[r2SCAN+rVV10, with HSE06's ε∞] orthorhombic CuGeO3: static εr = 6.8
[MS2] face-centered cubic Ag: compressional wave velocity vp = 3.94 km s⁻¹, transverse speed of sound = 1.83 km s⁻¹, Debye characteristic temperature = 237 K [experiment: longitudinal speed of sound 3.64 km/s (fcc, 293 K), transverse speed of sound 1.66 km/s (polycrystal), Debye temperature 225 K (fcc)]
[r2SCAN] chromium arsenide (CrAs) (space group Pnma): E_f = -0.40 eV/atom
[r2SCANh] B3 AlP: C33 = 140 GPa, C44 = 68.0 GPa, C66 = 68.0 GPa
[r2SCAN+D3] Eu9MgB20O41S2 (space group P63/m): E_f = -2.90 eV/atom
[revPBE] kagome Fe3Sn2 (space group R-3m): volume per atom = 16.6 Å^3/atom
[HSEsol] 3C-SiC (space group F-43m) (remark: without LO-TO splitting): highest phonon wavenumber at q = 0 (without LO–TO splitting) = 818 1/cm [experiment: highest zone-centre phonon 797.5 cm⁻¹ (3C (zinc blende), 292 K, FTIR reflectance)]
[HSE06 with spin-orbit coupling] B1 CaSe, geometry optimized at the r²SCAN+rVV10 level: computed smallest direct gap = 3.89 eV [experiment: smallest direct gap 4.9 eV (NaCl type, single crystal, 2 K, direct gap at X point)]
[MS2] SeO2 (space group P42/mbc): volume per atom = 15.0 Å^3/atom [experiment: volume 14.65 Å³/atom (173 K, diffraction)]
[BLYP] palladium selenide (PdSe) (space group P4_2/mbc): volume per atom = 21.9 Å^3/atom [experiment: volume 19.50 Å³/atom (153 K, diffraction)]
[r2SCAN0] NaGe3P3 (space group Pmc21), on the r2SCAN structure: computed smallest direct gap = 2.86 eV
[LAK] o-TbMnO3 (remark: without LO-TO splitting): highest phonon wavenumber at q = 0 (without LO–TO splitting) = 610 1/cm [experiment: highest zone-centre phonon 644.4 cm⁻¹ (orthorhombic perovskite, single crystal, 300 K, far-infrared reflectivity)]